Calculated properties

## YAlS3 (Imma)
DFT (PBEsol) results
volume: 19 Å³ per atom

## ordered Si$_{0.5}$Ge$_{0.125}$Sn$_{0.375}$ (Cmm2), -0.8% biaxial strain in the (001) plane
GFN1-xTB (tight binding) results
volume: 25 Å³ per atom

## VAlO$_{3}$ (R32)
DFT (PBEsol) results
volume: 9 Å³ per atom

## tetragonal EuSrVO₄ (No. 107), +1% strain applied along the [100] axis
PET-OMat-S (machine-learned potential) results
volume: 14 Å³ per atom

## NbSiC$_{2}$ (P3m1), P3m1 order with 25% unlike pairs
DFT (PBEsol) results
volume: 12 Å³ per atom

## Zn4S3Se (P3m1)
Stillinger-Weber (force field) results
volume: 21 Å³ per atom

## K$_{2}$MnSe$_{2}$O$_{6}$ (R-3m)
PBE+U results
volume: 16 Å³ per atom
experimental value: volume 15.45 Å³/atom (diffraction)

## Mg3Zn2O5 (R-3m), -3% uniaxial strain along [1-100]
rigid-ion Morse (force field) results
volume: 9 Å³ per atom

## HgIn (R-3m), +1.2% biaxial strain in the (0001) plane
r2SCAN+SOC results
volume: 25 Å³ per atom
experimental value: unstrained HgIn (R-3m): volume 24.12 Å³/atom (diffraction)

## monoclinic silver orthovanadate, -1.5% biaxial strain in the (001) plane
r2SCAN meta-GGA results
volume: 14 Å³ per atom
experimental value: unstrained Ag3VO4 (C2/c): volume 14.58 Å³/atom (100 K, diffraction)

## PdPb$_{2}$ (I4/mcm), +1.5% uniaxial strain along [001]
r2SCAN meta-GGA results
volume: 24 Å³ per atom
experimental value: unstrained PdPb2 (I4/mcm): volume 22.95 Å³/atom (diffraction)

## indium sulfide (R-3c), +1.5% biaxial strain in the (11-20) plane
PET-OMat-S (machine-learned potential) results
volume: 23 Å³ per atom
experimental value: unstrained In2S3 (R-3c): volume 21.83 Å³/atom (diffraction)

## nickel monosilicide (Pmmn)
PW91 results
volume: 12 Å³ per atom
experimental value: NiSi (Pnma): volume 12.10 Å³/atom (diffraction)

## Ge$_{6}$O (P-31m), at 10 GPa
PET-OMat-S (machine-learned potential) results
volume: 16 Å³ per atom

## PtPdGeSi (P2$_{1}$/m)
optB88-vdW results
volume: 16 Å³ per atom

## hafnium oxide (P4$_{2}$/nmc), +0.8% biaxial strain in the (001) plane
DFT (PBE) results
volume: 11 Å³ per atom
experimental value: unstrained HfO2 (P21/c): volume 11.53 Å³/atom (diffraction)

## ZrPbSi$_{2}$O$_{8}$ (Pmmm), at 5 GPa
PET-MAD-S 1.6 (machine-learned potential) results
volume: 11 Å³ per atom

## ordered Ca$_{0.5}$Sr$_{0.5}$TiO$_{3}$ (P4mm)
SevenNet-l3i5 (machine-learned potential) results
volume: 12 Å³ per atom

## delta-niobium nitride
r2SCAN meta-GGA results
volume: 11 Å³ per atom
experimental value: volume 10.57 Å³/atom (diffraction)

## antimony (I4$_{1}$/amd)
PET-MAD-S 1.6 (machine-learned potential) results
volume: 29 Å³ per atom
experimental value: Sb (R-3m): volume 29.99 Å³/atom (78 K, diffraction)

## ZnHgSSe (Pmm2)
SCAN results
volume: 24 Å³ per atom

## Fe$_{3}$CoB$_{4}$ (Pm), -2.25% biaxial strain in the (001) plane
PET-OMat-S (machine-learned potential) results
volume: 8 Å³ per atom

## AlB3N4 (Pmm2)
PBE+D3(BJ) results
volume: 10 Å³ per atom

## ordered AlTe$_{0.5}$Se$_{0.25}$S$_{0.25}$ (Pm)
DFT-LDA results
volume: 26 Å³ per atom

## tantalum arsenide (P-6m2), +3% biaxial strain in the (0001) plane
DFT (PBE) results
volume: 18 Å³ per atom

## ScTaCl$_{8}$ (P2)
SevenNet-l3i5+D3(BJ) (machine-learned potential) results
volume: 27 Å³ per atom

## L12 AuPd3 (Pm-3m)
DFT (PBEsol) results
volume: 15 Å³ per atom

## tetradymite-type Sb$_{2}$SeTe$_{2}$ (R-3m), +2% biaxial strain in the (0001) plane
SevenNet-l3i5+D3(BJ) (machine-learned potential) results
volume: 30 Å³ per atom
experimental value: unstrained Sb2SeTe2 (R-3m): volume 30.32 Å³/atom (302 K, diffraction)

## cesium sodium bismuth fluoride Cs₂NaBiF₆ (P4/mmm)
PBE+D4 results
volume: 21 Å³ per atom
experimental value: Cs2NaBiF6 (Fm-3m): volume 19.40 Å³/atom (diffraction)

## ZnAl (Pm-3m)
r2SCAN meta-GGA results
volume: 16 Å³ per atom

## HfSi$_{2}$O$_{6}$ (C222)
PET-OMAD-S (machine-learned potential) results
volume: 17 Å³ per atom

## IrNi$_{5}$Cu$_{2}$Al$_{8}$ (Cmmm), +1.2% uniaxial strain along [100]
PET-OMat-S (machine-learned potential) results
volume: 13 Å³ per atom